DFT results

We ran LDA on monoclinic Mg4 O2 S3 Sr1 in Cm and found that its CBM effective mass is 0.27 m_0.
When tetragonal Bi2 Cd1 Si1 in I-42d (uniaxially strained by -2% along [100]) is calculated with PBEsol, the total energy per atom referenced to zero strain is 1.253 meV atom⁻¹ and the uniaxial tensile stress (negative in compression) is -0.558 GPa.
We ran r2SCAN+SOC on orthorhombic Ba1 Ca2 S3 in Immm and found that its mean atomic volume is 26.6 Å3/atom.
When trigonal Ge3 S1 Se5 in P3m1 is calculated with r2SCAN+rVV10, the E_f is -0.19 eV atom⁻¹.
When monoclinic ordered In1.5Al0.5NAs in Cm (in the Ga3AlN2As2 lattice) is calculated with PET-OMat-S (machine-learned potential) (remark: without LO-TO splitting), the ω_max(Γ) is 666 cm⁻¹.
When tetragonal Co6 Mo1 Ti1 in P4/mmm is calculated with vdW-DF-cx (remark: doubtful: it includes the strain energy of another functional's geometry), the E_f is -0.21 eV atom⁻¹.
When monoclinic Lu2 O5 Ti1 in C2/c is calculated with PBEsol, the bulk modulus K is 162 GPa.
When tetragonal Al1 Pd1 Si2 Y1 in I-4m2 is calculated with SevenNet-0 (machine-learned potential), the E_f is -0.72 eV atom⁻¹.
When tetragonal Sb1 Ta1 Ti1 in P4/nmm is calculated with r²SCAN, the E_f is -0.12 eV atom⁻¹.
We ran r²SCAN on Cs2PdH2 in I4/mmm (remark: doubtful) and found that its mh* (harmonic average over directions) is 1.192 m_0.
When w-BN in P6_3mc (strained +3.38% in shear between [1-100] and [11-20]) is calculated with non-SCC DFTB (tight binding), the computed Eg (direct) is 8.400 eV. Experimentally, BN (hexagonal (h-BN), P63/mmc) has a smallest direct gap of 6.45 eV (film, doped, 300 K, photocurrent excitation spectroscopy).
When La3CuGe3 in Imm2 (-3% biaxial strain in the (001) plane, other dimensions held) is calculated with BLYP, the DOS near EF (about ±0.2 eV) is 0.758 states/eV per atom.
We ran PBEsol+DMFT on orthorhombic Fe1 Re2 Sn3 in Cmmm and found that its largest lasting magnetic moment of any d shell in the paramagnetic regime is 1.956 Bohr magnetons, its instantaneous d-shell moment (maximum over sites) is 2.353 Bohr magnetons and its quasiparticle mass renormalization is 3.252.
We ran PBEsol on hexagonal La1 O3 Sc1 in P-6m2 and found that its εs is 16.9. As measured, La1 O3 Sc1 (Pnma) has a static permittivity of 30 (298 K).
When cubic Bi1 Li1 Ru1 Zr1 in F-43m is calculated with LDA (VWN), the mh* (harmonic average over directions) is 0.642 m_0.
When orthorhombic C4 Si3 W1 in Amm2 is calculated with r²SCAN, the longest Si–X distance (X = first-shell neighbor) is 1.967 Å.